Within MACE-MPA-0 (machine-learned potential), rhombohedral HfZr$_{2}$SiO$_{8}$ in R$\bar{3}$m is found to have a K$_{0}$ of 233 GPa.

tetragonal ordered Cs$_{0.5}$K$_{0.5}$F in P4/mmm was studied in PET-MAD-S 1.6 (machine-learned potential), where its K$_{0}$ equals 25 GPa.

Within r²SCAN, tetragonal TiRuO$_{4}$ in P$\bar{4}$2$_{1}$m is found to have a K$_{0}$ of 258 GPa.

Ru2AlO4 in Fd-3m was studied in PET-OMat-S (machine-learned potential), where its K$_{0}$ equals 208 GPa.

Within MACE-MPA-0 (machine-learned potential), trigonal ZrAlN in P31m is found to have a K$_{0}$ of 156 GPa.

Measurements on Pd (Fm-3m) find a bulk modulus of 181 GPa (fcc, 298 K). Within r²SCAN, Pd in Fm-3m is found to have a K$_{0}$ of 186 GPa.

Experiment gives ZnTe (F-43m) a bulk modulus of 51 GPa. Within GGA-PBEsol, zinc-blende ZnTe is found to have a K$_{0}$ of 51 GPa.

Within SevenNet-l3i5+D3(BJ) (machine-learned potential), trigonal ordered In$_{0.25}$Ga$_{0.75}$Se in P3m1 is found to have a K$_{0}$ of 31 GPa.

rhombohedral GaFe$_{3}$O$_{6}$ in R3 was studied in SevenNet-0 (machine-learned potential), where its K$_{0}$ equals 151 GPa.

Within PET-MAD-S 1.6 (machine-learned potential), Ga2AlN3 in Immm is found to have a K$_{0}$ of 263 GPa.

rhombohedral RuRhNi$_{2}$Al$_{4}$ in R$\bar{3}$m was studied in SevenNet-0 (machine-learned potential), where its K$_{0}$ equals 180 GPa.

PbCdCs$_2$I$_6$ in Fm$\bar{3}$m, cubic was studied in GGA-PBEsol, where its K$_{0}$ equals 20 GPa.

Within r²SCAN, cubic CsSnCl$_{3}$ in Pm$\bar{3}$m is found to have a K$_{0}$ of 26 GPa.

Experiment gives Au (fcc, Fm-3m) a bulk modulus of 180 GPa. Within GGA-PBE, hcp Au is found to have a K$_{0}$ of 138 GPa.

Within MACE-MPA-0 (machine-learned potential), monoclinic W$_{3}$Pd$_{2}$Si$_{4}$ in C2/m is found to have a K$_{0}$ of 235 GPa.

trigonal InGaAlP$_{3}$ in P3m1 was studied in PET-OMAD-S (machine-learned potential), where its K$_{0}$ equals 75 GPa.

tetragonal KLaIrO$_{4}$ in I4mm was studied in SevenNet-l3i5 (machine-learned potential), where its K$_{0}$ equals 122 GPa.

Within GGA-PBE, rhombohedral InGa$_{2}$AlO$_{6}$ in R3 is found to have a K$_{0}$ of 185 GPa.

tetragonal ThPd$_{2}$Ge$_{2}$ in I4/mmm was studied in r²SCAN, where its K$_{0}$ equals 139 GPa.

Within PET-OMat-S (machine-learned potential), tetragonal ordered Sn$_{0.125}$Si$_{0.875}$ in P$\bar{4}$m2 is found to have a K$_{0}$ of 77 GPa.

Within SevenNet-0 (machine-learned potential), HfNb2CN2 in P3m1 is found to have a K$_{0}$ of 312 GPa.

monoclinic Rb$_{2}$O$_{6}$IBr in Cm was studied in MACE-MPA-0 (machine-learned potential), where its K$_{0}$ equals 16 GPa.

Measurements on GaAs (cubic, F-43m) find a bulk modulus of 75 GPa. Within GGA-PBE, GaAs in R-3m is found to have a K$_{0}$ of 54 GPa.

Within PET-OMat-S (machine-learned potential), rhombohedral PtCo$_{3}$SnS$_{2}$ in R$\bar{3}$m is found to have a K$_{0}$ of 100 GPa.

Within MACE-MPA-0 (machine-learned potential), rhombohedral Na$_{2}$NbSbO$_{6}$ in R$\bar{3}$ (ordered R$\bar{3}$ structure with 100% unlike-atom pairs) is found to have a K$_{0}$ of 68 GPa.

monoclinic Hf$_{2}$TiVO$_{8}$ in Pm was studied in PET-OMat-S (machine-learned potential), where its K$_{0}$ equals 90 GPa.

Within PET-OMat-S (machine-learned potential), CoCu in Fd-3m is found to have a K$_{0}$ of 169 GPa.

rhombohedral In$_{2}$GaAlO$_{6}$ in R3 was studied in GGA-PBEsol, where its K$_{0}$ equals 195 GPa.

cubic CdTaO$_{3}$ in Pm$\bar{3}$m was studied in GGA-PBE, where its K$_{0}$ equals 196 GPa.

In experiments on SiC (F-43m), the bulk modulus is 224 GPa (β (cubic)). zinc-blende SiC was studied in GGA-PBE, where its K$_{0}$ equals 212 GPa.

Within PET-MAD-S 1.6 (machine-learned potential), monoclinic ordered CGe$_{0.6}$Si$_{0.4}$ in Cm is found to have a K$_{0}$ of 185 GPa.

Within GGA-PBE, rhombohedral AlBPSb in R3m is found to have a K$_{0}$ of 85 GPa.